compound & space group & case & functional & remark & result & experiment \\
\hline
ordered Sn0.5Si0.5O2 & I-4 & - & GLLB-SC & - & calculated lowest direct band-gap energy E_dir 6.721 eV & - \\
ordered IrGa0.5Al0.5 & P4/mmm & - & r²SCAN & - & ΘD (elastic) 310.1 K & - \\
Rh2ZnAl & Fm-3m & - & PBEsol & - & lowest zone-center optical phonon frequency (negative if imaginary) 200.4 cm-1 & - \\
LaScCS & R3m & in the YScCS lattice & HSE12s & - & calculated electronic band gap 0.51 eV & - \\
BaMgPt2Al & I-4m2 & - & SCAN & - & enthalpy of formation -1.01 eV/atom & - \\
MgCdZnSe3 & P1 & - & MACE-MPA-0 (machine-learned potential) & - & volume 26.9 A^3/atom & - \\
InSnO2 & R-3m & - & PBEsol & - & basal-plane resistivity scaling figure of merit (ρ0λ) 13.46 10⁻¹⁶ Ω m²; ρ0 × λ (∥ c) 103.6 10⁻¹⁶ Ω m²; Poisson's ratio from the Hill-averaged bulk and shear moduli 0.338; vL (polycrystal) 4.979 km s⁻¹; speed of sound (shear waves, polycrystal) 2.462 km s⁻¹; ΘD (elastic) 328.3 K & - \\
Zr2PdIrCu2In2 & P-4m2 & - & PBEsol & - & DOS within ~0.2 eV of EF 0.547 states/eV per atom; modulus of rigidity (Hill average) 39.85 GPa; Young's modulus (Voigt–Reuss–Hill average) 110.2 GPa; elastic stiffness constant C11 236.8 GPa; elastic stiffness constant C12 86.93 GPa; elastic stiffness constant C13 143.9 GPa & - \\
ThSi2-type yttrium disilicide & I4_1/amd & - & PET-OMat-S (machine-learned potential) & - & volume 19.3 A^3/atom & YSi2 (P6/mmm): volume = 17.71 Å³/atom (diffraction) \\
HgSb2Te2Cl2 & C2/m & - & HSE06 & - & calculated electronic band gap 1.05 eV & - \\
Ca2PdNiZn & Imm2 & under biaxial strain of +1.5% in the (001) plane & r²SCAN & without LO-TO splitting & highest phonon wavenumber at q = 0 (without LO–TO splitting) 207 cm-1 & - \\
Ca4MgAg & P4/mmm & - & r2SCAN-L & - & DOS within ~0.2 eV of EF 0.969 states/eV per atom & - \\
Mn2Pd3Cu & P4/mmm & - & PBEsol & - & DOS within ~0.4 eV of EF 0.466 states/eV per atom; maximum local spin moment 3.685 μB & - \\
CaLa2Zn & P4/mmm & -1.6% biaxial strain in the (100) plane & r2SCAN+SOC & - & DOS within ~0.2 eV of EF 1.045 states/eV per atom; total energy per atom referenced to zero strain 2.048 meV per atom; mean in-plane stress (negative in compression) -0.618 GPa & - \\
TiMoN2 & Amm2 & in the WMoN2 lattice & r²SCAN & doubtful & electron-phonon resistivity at 300 K 42.2 μΩ·cm & - \\
ordered Zn0.5Hg0.5S0.5Se0.5 & Cc & - & HSE06 & - & hole effective mass mh* harmonically averaged over directions 0.238 mₑ; mixing energy relative to Hg2SSe and Zn2SSe in the I-42d structure 4.857 meV per atom & - \\
ordered In0.25Al0.75P0.25As0.75 & Pmm2 & pressure: 2 GPa & GW (G₀W₀@PBEsol) & - & calculated lowest direct band-gap energy E_dir 1.840 eV & - \\
Li2TlCl3 & Immm & - & r²SCAN & - & effective mass of electrons 0.56 mₑ & - \\
graphane (CH) & P-3m1 & - & TASK & - & calculated lowest direct band-gap energy E_dir 4.946 eV & - \\
Mn2FeSi & Pmmm & - & PBEsol & doubtful & enthalpy of formation -0.35 eV/atom & - \\
ordered Cd0.125Zn0.875Se0.25Te0.75 & Pmm2 & under biaxial strain of +0.8% in the (010) plane & HSE06 & - & calculated electronic band gap 1.86 eV & - \\
TiAu2 & I4/mmm & - & LDA & - & DOS within ~0.2 eV of EF 0.703 states/eV per atom; average electron speed at the Fermi level 1.617 10⁵ m/s; maximum local spin moment 0.000 μB & - \\
Au2AgZn & P4/mmm & - & r²SCAN & - & volume 16.5 A^3/atom & - \\
Nb6RhPt & Pm-3 & - & SG4 & - & DOS within ~0.4 eV of EF 0.979 states/eV per atom; modulus of rigidity (Hill average) 92.55 GPa; Young's modulus (Voigt–Reuss–Hill average) 243.8 GPa; maximum zone-centre phonon frequency ω_max of the modelled cell 277.1 cm-1; mixing energy relative to Nb3Pt and Nb3Rh in the Pm-3n structure -2.317 meV per atom; Poisson's ratio from the Hill-averaged bulk and shear moduli 0.317 & - \\
SrSc2HfO6 & P-3m1 & - & ωB97X & - & calculated lowest direct band-gap energy E_dir 9.998 eV & - \\
CaScSeS & R3m & - & HSE06 & - & ΘD (elastic) 434.7 K & - \\
VNi2Ag & P4/mmm & - & PBEsol & - & enthalpy of formation 0.00 eV/atom & - \\
BaSr2Zr3O9 & P4/mmm & - & LDA & - & calculated lowest direct band-gap energy E_dir 3.464 eV & - \\
TiNb2Sn & P4_2/mmc & - & HSE06 & - & enthalpy of formation -0.27 eV/atom & - \\
CaAg2Ge2 & I4/mmm & +2% [110] uniaxial strain & PET-MAD-S 1.6 (machine-learned potential) & without LO-TO splitting & highest phonon wavenumber at q = 0 (without LO–TO splitting) 263 cm-1 & - \\
Pd2AgGa & P4/mmm & - & r²SCAN & - & DOS within ~0.4 eV of EF 0.283 states/eV per atom; maximum zone-centre phonon frequency ω_max of the modelled cell 220.4 cm-1 & - \\
TiMo5 & Cmmm & - & MS-PBEl & - & DOS within ~0.2 eV of EF 0.455 states/eV per atom & - \\